First-principles data

Q: What does DFT-PBE give for Rb₃CsCl₃I [Pm-3m, #221] (+1% [110] uniaxial strain)?
A: The average electron effective mass is 0.41 mₑ.

Task: estimate the DFT-PBEsol result for CuAu-ordered InGaP₂ [P-4m2, #115].
Answer: average electron effective mass 0.08 mₑ
Experimentally, InGaP2 (alloy, F-43m) has an electron mass of 0.092 m_e (film, optically detected cyclotron resonance).

Q: What does DFT-PBE give for Mg₂Cd₆S₃Se₅ [Cm, #8] (biaxially strained by -1% in the (001) plane)?
A: The average electron effective mass is 0.12 mₑ.

Q: What does DFT (LDA) give for MgCdHgSe3 [P3m1] (remark: doubtful: the gap is so narrow that the bands may be inverted)?
A: The average electron effective mass is 0.03 mₑ.